PBE gives cubic Al$_3$BAs$_4$ in P$\bar{4}$3m a mass density of 3.877 g cm⁻³, a mean nearest-neighbour (NN) spacing of 2.285 angstrom, a cell parameter a of 5.514 angstrom and a first-shell ⟨d⟩ at the As site of 2.176 angstrom.
SevenNet-l3i5 (machine-learned potential) gives KCdCl3 in Pm-3m a V/N of 29.1 Å³ per atom.
LAK gives Sr3Hf2SnO9 in P4/mmm (at 5 GPa) a computed band gap of 4.47 eV.
SCAN predicts that PbSi2CGe2 in Imm2 (remark: doubtful: it includes the strain energy of another functional's geometry) has a formation energy from the elements of 0.29 eV/atom.
r2SCAN+rVV10 predicts that trigonal Al$_6$P$_5$As in P3m1 (remark: doubtful: it includes the strain energy of another functional's geometry) has a formation energy from the elements of -0.70 eV/atom.
MACE-MPA-0 (machine-learned potential) gives tetragonal HgGaO$_2$ in P4mm (remark: doubtful: it includes the strain energy of another functional's geometry) a formation energy from the elements of -0.74 eV/atom.
PBE gives Sr2TiSnO6 in I4/m (at 6 GPa) a V/N of 12.5 Å³ per atom.
PBE predicts that cubic MnZn in Pm$\bar{3}$m (in the unit cell of AgZn) has a density of states within about 0.2 eV of the Fermi energy of 0.793 states/eV per atom, an average electron speed at the Fermi level of 3.833 10⁵ m/s, a spin polarization ratio near the Fermi energy of -52.41 % and a highest spin moment of any atom of 3.510 Bohr magnetons. As measured, unstrained Mn0.50Zn0.50 (alloy, β1, CsCl type, Pm-3m) has an ordered moment of 3.4 μB (for Mn, canted, total Mn moment, neutron diffraction).
PET-MAD-S 1.6 (machine-learned potential) predicts that monoclinic Ti$_2$MoIrSi$_4$ in Pm has a B$_0$ of 166 GPa.
PW91 predicts that a sheet of WMoS4 (remark: doubtful: it includes the strain energy of another functional's geometry) has a formation energy from the elements of -0.77 eV/atom.
PBEsol gives monoclinic TiC$_3$O$_8$ in C2 (remark: doubtful) a hole conductivity effective mass (directional harmonic mean) of 3.108 mₑ.
PET-OMAD-S (machine-learned potential) gives cubic GeHf$_5$N$_8$ in F$\bar{4}$3m an aggregate compressional wave velocity V$_P$ of 5.860 km/s, a polycrystalline transverse sound velocity of 3.108 km/s and a Debye temperature derived from elastic moduli of 445.7 K.
PBE+D3(BJ) predicts that monoclinic TiSn$_2$PtS$_8$ in P2/m (ε = -2.25% along [100], all other strain components zero) has a mean nearest-neighbour (NN) spacing of 2.440 angstrom, a shortest center-to-vertex distance in the Pt coordination polyhedron of 2.390 angstrom and a distance from platinum to the furthest atom in its first coordination sphere of 2.395 angstrom.
GFN1-xTB (tight binding) predicts that spinel cadmium gallate (biaxial ε$_∥$ = -0.5%, (001) plane) has a V/N of 12.3 Å³ per atom.
MS2 predicts that TiN (titanium nitride) has a formation energy from the elements of -1.82 eV/atom. When TiN (Fm-3m) is measured, the formation enthalpy is -1.752 eV/atom (cubic, 298 K).
EAM (force field) predicts that rhombohedral AgCu$_2$Al in R3m has a lowest Γ-point phonon frequency excluding acoustic modes (imaginary reported as negative) of 49.03 1/cm.
MACE-MPA-0 (machine-learned potential) gives monoclinic Y$_2$Si$_2$O$_7$ (yttrium disilicate) in P2$_1$/m a V/N of 13.3 Å³ per atom. Experimentally, Y2Si2O7 (P21/m) has a volume of 12.79 Å³/atom (diffraction).
PBE gives monoclinic Ba$_3$SrO$_2$I$_4$ in Cm (ε = -3.6% along [010], all other strain components zero) a computed E$_g$ (direct) of 3.152 eV.
revPBE gives tetragonal Hf$_3$NbO$_8$ in I$\bar{4}$2m a formation energy from the elements of -3.14 eV/atom.
PET-OMAD-S (machine-learned potential) gives rhombohedral Ge$_3$Si$_7$ in R3m (biaxial ε$_∥$ = +1%, (0001) plane) a strain energy of 2.265 meV atom⁻¹ and an average in-plane normal stress (+ tensile, − compressive) of 1.730 GPa.
PET-OMAD-S (machine-learned potential) predicts that monoclinic In$_5$GaSb$_6$ in Pm (+1.2% strain applied along the [010] axis) has a V/N of 33.7 Å³ per atom.
PBEsol gives cubic PbAl$_2$SnO$_6$ in Fm$\bar{3}$m (in the unit cell of PbTi$_2$SnO$_6$) a density of states within about 0.2 eV of the Fermi energy of 0.733 states/eV per atom.
SevenNet-l3i5 (machine-learned potential) predicts that orthorhombic ScTaO$_4$ (scandium tantalate) in Pnc2 has a formation energy from the elements of -3.17 eV/atom.
PET-MAD-S 1.6 (machine-learned potential) gives tetragonal NaLiCl$_2$ in P4/mmm a formation energy from the elements of -2.06 eV/atom.
GFN1-xTB (tight binding) gives orthorhombic SiGe in Imm2 (biaxial ε$_∥$ = -0.5%, (010) plane) a V/N of 23.0 Å³ per atom.
PBEsol predicts that monoclinic CdHg$_5$S$_6$ in Pm (biaxial ε$_∥$ = -0.75%, (001) plane) (remark: doubtful: it includes the strain energy of another functional's geometry) has a strain energy of -2.094 meV atom⁻¹.
PBEsol predicts that tetragonal SrMgO$_2$ in P4/mmm (remark: without LO-TO splitting) has a highest-frequency Γ mode without LO–TO splitting of 480 1/cm.
SevenNet-l3i5 (machine-learned potential) predicts that rhombohedral In$_2$GaAlO$_6$ in R3 has a V/N of 11.0 Å³ per atom.
PBE+D3(BJ) predicts that orthorhombic AuCuSn$_2$ in Pnnm (biaxial ε$_∥$ = +3%, (100) plane) has a V/N of 22.0 Å³ per atom.
MACE-MPA-0 (machine-learned potential) predicts that trigonal PtCuAl in P3m1 (at 9 GPa) (remark: without LO-TO splitting) has a highest-frequency Γ mode without LO–TO splitting of 376 1/cm.
PBEsol predicts that rhombohedral Y$_3$In$_2$N$_5$ in R$\bar{3}$m has a hole conductivity effective mass (directional harmonic mean) of 0.432 mₑ.
PBE predicts that trigonal ScLuO$_3$ in P3m1 has an effective mass of electrons of 1.04 mₑ.